Cl1 Na1 O6 Sr2 (Fm-3m)
functional: PBEsol
remark: doubtful
calculated VBM–CBM gap: 1.12 eV

Cd2SSe (P3m1), (11-20) surface, 6.3 Å film
functional: PBE0@PBE
valence band maximum below the vacuum level: 6.92 eV

As1 Cl1 Ta1 (R3m)
functional: PBE+D3(BJ)
length of lattice vector a: 3.104 angstrom
lattice parameter c: 20.82 angstrom
mass density: 8.357 g cm⁻³
mean nearest-neighbor separation: 2.581 angstrom
average spacing between neighboring layers: 6.940 angstrom

K2MgH2F2 (I4/mmm), (001) surface, 6.6 Å film
functional: PBE
valence band maximum below the vacuum level: 4.21 eV

Hg1 Pb1 Se2 (R3m), 2D sheet, 1 layer thick
functional: LDA
remark: doubtful
valence band maximum below the vacuum level: 5.47 eV

antifluorite lithium telluride (Fm-3m)
functional: SevenNet-0 (machine-learned potential)
ΔEf: -1.03 eV per atom
experiment: formation enthalpy -85 kcal/mol (298 K)

Nb1 Sb2 Ta1 (Imm2), (010) facet, film thickness 9.3 Å
functional: HSE06
calculated VBM–CBM gap: 0.00 eV

Ga1 N2 Sc1 (Fd-3m)
functional: PBEsol
ΔEf: -1.10 eV per atom

Al2 Ga3 N1 P4 (Cm), neutral nitrogen antisite on the aluminum site (N_Al) (next to 4 P), 30-atom simulation cell
functional: HSE06
calculated maximum gap around the Fermi energy: 0.844 eV
calculated highest occupied to lowest unoccupied eigenvalue gap: 0.844 eV

Li2Mg (Cmcm), (100) surface, 12.2 Å film
functional: PBEsol
remark: doubtful: it includes the strain energy of another functional's geometry
γ_surf: 0.64 J m-2

Al1 Co2 Ga1 (P4/mmm)
functional: PBEsol
DOS within ~0.2 eV of EF: 0.520 states/eV per atom
average electron speed at the Fermi level: 2.596 10⁵ m/s

Hf2 N2 O1 (I4/mmm), neutral nitrogen monovacancy (V_N), 25-atom simulation cell
functional: r²SCAN
average displacement of first-nearest-neighbor atoms away from the defect site: 0.061 angstrom
largest displacement magnitude among host-lattice atoms: 0.066 angstrom

ε-titanium hydride (I4/mmm)
functional: PBEsol
atomic volume: 7.0 Å3/atom
experiment: volume 7.25 Å³/atom (diffraction)

HfSiO4 (Cmmm), neutral Si vacancy, 24-atom cell, from the pure elements
functional: SevenNet-l3i5+D3(BJ) (machine-learned potential)
energy of formation: 11.86 eV

Si1 Sn5 (P-3m1), neutral tin monovacancy (V_Sn) (site 5 of 5), 36-atom simulation cell
functional: PBEsol
calculated highest occupied to lowest unoccupied eigenvalue gap: 0.000 eV

ScAlN2 (P-3m1)
functional: r²SCAN
calculated maximum gap around the Fermi energy: 0.664 eV
calculated highest occupied to lowest unoccupied eigenvalue gap: 0.664 eV